Within HSE06@PBE, aluminum niobate (Imm2) ((001) plane strained biaxially by +1%) is found to have a calculated band gap of 5.70 eV.

delta-gallium selenide (P63mc) was studied in HSE06@PBE, where its calculated band gap equals 1.54 eV. As measured, GaSe (P63mc) has a band gap of 2.3 eV (film, 3 layers, 77 K, scanning tunnelling spectroscopy).

Within rev-vdW-DF2, Sn2OF2 (C2/m) (+0.5% biaxial strain in the (001) plane) (remark: doubtful: the k-points may have missed a band edge, or a crossing of bands) is found to have a calculated band gap of 2.50 eV.

TiNb3Co8 (P-4m2) ((001) plane strained biaxially by -1%) was studied in PBE, where its calculated band gap equals 0.00 eV.